We ran PBE on tetragonal ordered Li2Se0.5S0.5 in P4/mmm and found that its calculated energy band gap is 2.98 eV.
When orthorhombic CrGaS2Br2 in Pmm2 is calculated with rev-vdW-DF2, the calculated energy band gap is 0.38 eV.
Experiment gives bulk Zn (P63/mmc) a band gap of 0 eV (a metal, no gap). When the (10-10) surface of hcp Zn in P63/mmc (11.5 Å film) is calculated with PBEsol, the calculated energy band gap is 0.00 eV.
Experiment gives Cu2O (Pn-3m) a band gap of 2.0 eV (cuprite). When cubic Cu2O in Pn-3m is calculated with PBE, the calculated energy band gap is 0.48 eV.
In the lab, bulk Zr0.5Ti0.5O2 (alloy, Pbcn) shows a band gap of 3.65 eV (diffuse reflectance at room temperature). We ran PW91 on the (110) face of monoclinic ordered Zr0.5Ti0.5O2 in C2/m (3.6 Å slab) and found that its calculated energy band gap is 3.66 eV.
Experimentally, As2SeS2 (amorphous) has an optical gap of 1.79 eV (298 K, glass; edge at 15% transmission, 0.178 cm thick (absorption about 8 cm-1), optical transmission). When monoclinic As2SeS2 in Cm is calculated with HSE06+D3(BJ), the calculated energy band gap is 1.22 eV.
As measured, bulk Gd (α, P63/mmc) has a band gap of 0 eV (a metal, no gap). When the (0001) face of hcp Gd (5.8 Å slab) is calculated with WC, the calculated energy band gap is 0.00 eV.
We ran PBE+D3(BJ) on triclinic SbI3Cl2F6 in P-1 and found that its calculated energy band gap is 1.57 eV.
When a (100) slab of NaFeAs (thickness ≈ 14 Å, indices referred to the ordered cell, Pb substituted for the outermost As) is calculated with r2SCAN+rVV10, the calculated energy band gap is 0.00 eV.
When the (10-10) face of trigonal Mg2ZnO3 in P-3m1 (5.2 Å slab) is calculated with HSE06@PBE, the calculated energy band gap is 2.86 eV.
We ran HSE06+D3(BJ) on the (100) face of orthorhombic In2AlAs2Sb in Imm2 (4.4 Å slab) and found that its calculated energy band gap is 2.06 eV.
When rhombohedral Y2ScAlO6 in R-3 is calculated with PBEsol, the calculated energy band gap is 4.31 eV.
We ran optB88-vdW on tetragonal ordered Mg0.5Cd0.5Te in I-42d and found that its calculated energy band gap is 1.69 eV.
Experimentally, Nb2O5 (orthorhombic, Pbam) has a band gap of 3.5 eV. When monoclinic Nb2O5 in P21/m is calculated with PBE, the calculated energy band gap is 2.69 eV.
When rhombohedral AuGaPAs in R3m is calculated with r2SCAN, the calculated energy band gap is 0.00 eV.
As measured, Ga0.8Al0.2Sb (alloy, F-43m) has a band gap of 0.94 eV (300 K, cast ingot, p-type 8.6e17 to 2.8e18 cm-3, optical). We ran r2SCAN on the (100) face of orthorhombic ordered Ga0.8Al0.2Sb in Imm2 (4.3 Å slab) and found that its calculated energy band gap is 1.28 eV.
We ran HSE06@PBE on trigonal SrCd2As2 in P-3m1 and found that its calculated energy band gap is 0.91 eV.
When orthorhombic ordered Hf0.5Zr0.5O2 in Cmmm is calculated with LAK, the calculated energy band gap is 4.31 eV.
When trigonal Ba2SrSn3O9 in P-3m1 is calculated with HSE06@PBE, the calculated energy band gap is 2.33 eV.
We ran HSE06 on Ge2SnSi3N8 in Cm and found that its calculated energy band gap is 2.96 eV.
When tetragonal ordered Sr1.5Ca0.5PbTiO6 in P-4 is calculated with PBEsol+U, the calculated energy band gap is 1.85 eV.
In experiments on BeSe (F-43m), the band gap is 4.2 eV. When zinc-blende BeSe in F-43m is calculated with HSE06@PBE, the calculated energy band gap is 3.49 eV.
When the (110) face of orthorhombic SnPtS4 in Imma (5.1 Å slab) is calculated with LDA, the calculated energy band gap is 0.30 eV.
Measurements on ZnO (F-43m) find a band gap of 3.27 eV (zinc blende). When B3 ZnO is calculated with PBEsol, the calculated energy band gap is 0.58 eV.
We ran PBE on rhombohedral Fe2Co2PdPtNi2 in R3m and found that its calculated energy band gap is 0.00 eV.
When bulk ZrO2 (phase not stated) is measured, the band gap is 5.8 eV. We ran HSE06@PBE on the (001) face of anatase-type ZrO2 in I41/amd (13.3 Å slab) and found that its calculated energy band gap is 5.10 eV.
In the lab, SiO2 (phase not stated) shows a band gap of 9.0 eV (indirect). We ran PBEsol0 on beta-tridymite SiO2 in P63/mmc and found that its calculated energy band gap is 7.94 eV.
Measurements on bulk Sb2SeTe2 (R-3m) find a band gap of 0.34 eV (296 K, optical transmission). When a two-dimensional crystal of tetradymite-type Sb2SeTe2 (1 monolayer) is calculated with PBE+D3(BJ), the calculated energy band gap is 0.66 eV.
We ran HSE06 on a two-dimensional crystal of ordered Hf0.5Zr0.5STe0.25Se0.75 and found that its calculated energy band gap is 1.00 eV.
In experiments on Sn3SSe5 (alloy, P-3m1), the optical gap is 1.41 eV (300 K, piezoreflectance). We ran HSE06@PBE on rhombohedral Sn3SSe5 in R3 and found that its calculated energy band gap is 1.09 eV.
We ran PBE on orthorhombic Sc2PtCdZn2 in Amm2 and found that its calculated energy band gap is 0.00 eV.
When the (10-10) face of trigonal Sc2AlN3 in P-3m1 (13.4 Å slab) is calculated with LDA, the calculated energy band gap is 0.79 eV.